| formula | symmetry | case | theory | remark | result | measured |
|---|---|---|---|---|---|---|
| pyrite-type GeN$_2$ | Pa$\bar{3}$ | O at the N position, 1 of 16 replaced | DFT (LDA) | doubtful | calculated maximum gap around the Fermi energy 1.461 eV | - |
| Ti$_2$CoGa (110) surface | P4/mmm | 9.8 Å thin film | DFT-HSE06 | - | near-Fermi-level density of states (DOS, window half-width ≈ 0.2 eV) 0.524 states/eV per atom | - |
| MgZn$_3$Se$_3$Te | P3m1 | Bi at the Te position, 1 of 4 replaced | r2SCAN+D4 | doubtful: it includes the strain energy of another functional's geometry | substitution energy 1.99 eV | - |
| CaZr$_2$TeO$_8$ | Cmmm | P at the O position (next to 1 Ca, 1 Te and 1 Zr), 1 of 16 replaced | r2SCAN+D3(BJ) | - | net spin magnetisation per cell 1 μ_B; largest atomic spin magnetic moment 0.196 μ_B | - |
| Sc$_2$InAlN$_4$ (110) surface | P4/mmm | 6.7 Å thin film | DFT-HSE06 | - | calculated E$_g$ 1.38 eV | - |
| SnGe$_3$Si$_3$ | R3m | - | MACE-MPA-0 (machine-learned potential) | - | formation energy per atom 0.07 eV per atom | - |
| Sc$_4$BBr$_3$Cl$_2$ | P$\bar{1}$ | S at the Br position (site 1 of 2), 1 of 9 replaced | MACE-MPA-0 (machine-learned potential) | - | substitution energy 0.11 eV | - |
| YNi$_2$Ge | P6$_3$/mmc | - | r2SCAN+rVV10 | - | V/N 16.0 Å3/atom | - |
| BeCu$_2$GeTe$_4$ | I$\bar{4}$ | neutral F interstitial defect, 40 atoms per supercell, pure elements as reference | optPBE-vdW | doubtful: it includes the strain energy of another functional's geometry | energy of formation -2.74 eV | - |
| IrCoNi$_4$Al$_6$ | I4mm | neutral antisite Ni on the Al sublattice (next to 6 Al, 2 Co, 2 Ir and 4 Ni), cell size N$_{atoms}$ = 24 | HISS | - | near-Fermi-level density of states (DOS, window half-width ≈ 0.4 eV) 0.335 states/eV per atom | - |
| Co$_2$NiAl$_3$ | P3m1 | - | PET-OMat-S (machine-learned potential) | without LO-TO splitting | highest optical phonon frequency at Γ 363 cm^-1 | - |
| Mn$_3$ReO$_6$ | P2$_1$/c | - | r2SCAN+rVV10 | not the ground state; doubtful: it includes the strain energy of another functional's geometry | formation energy per atom -1.89 eV per atom | - |
| Sc3In3Ga2N8 | C2/m | - | HISS | - | calculated maximum gap around the Fermi energy 3.063 eV; calculated ε(lowest unoccupied) − ε(highest occupied) 3.063 eV | - |
| SrPd$_2$Ge$_2$ | I4/mmm | - | DFT-r2SCAN | - | cell length a 4.392 Å; unit-cell parameter c 10.32 Å | a = 4.42, c = 10.104 Å (powder XRD) |
| Zr$_3$FeCu | C2/m | - | DFT-r2SCAN | - | V/N 18.4 Å3/atom | - |
| Sn$_3$Ge$_4$SeTe$_6$ | R3m | - | DFT-HSE06 | - | calculated maximum gap around the Fermi energy 0.412 eV; calculated ε(lowest unoccupied) − ε(highest occupied) 0.412 eV | - |